PBE predicts that C54-TiSi2 has a volume of 14.2 Å³/atom. In the lab, it shows a volume of 14.14 Å³/atom (diffraction).
r²SCAN gives LiAlTe2 (R3m) a volume of 29.9 Å³/atom.
PBE gives CdFeCs2C6N6 (Fm-3m) (+2.4% biaxial strain in the (001) plane, other dimensions held) an energy relative to the unstrained cell of 6.743 meV/atom and a mean in-plane stress, positive in tension of 2.224 GPa.
MS2 predicts that zinc blende Si0.5Ge0.5 (F-43m) (remark: without LO-TO splitting) has a highest zone-center phonon of 426 cm-1. In experiments on Si0.5Ge0.5 (diamond-type random alloy, Fd-3m), the highest zone-centre phonon is 490 cm⁻¹ (film, 300 K, Raman scattering).
PBEsol gives Co2Fe2Mn (Fmmm) (+0.75% biaxial strain in the (001) plane) a calculated band gap of 0.00 eV.
PBE+D3(BJ) gives ReMo2S6 (P3m1) (+3% biaxial strain in the (0001) plane, other dimensions held) a mean distance to the nearest neighbour of 2.411 Å, a shortest distance from Re to its first shell of neighbours of 2.389 Å and a longest distance from Re to its first shell of neighbours of 2.390 Å.
AM05 predicts that W2CsN6 (Fd-3m) has a density of states within about 0.4 eV of the Fermi level of 1.007 states/eV per atom.
GW (G₀W₀@PBE) gives CdI2-type MgBr2 (+1% biaxial strain in the (0001) plane, other dimensions held) a calculated band gap of 6.29 eV. When unstrained MgBr2 (P-3m1) is measured, the band gap is 8.2 eV.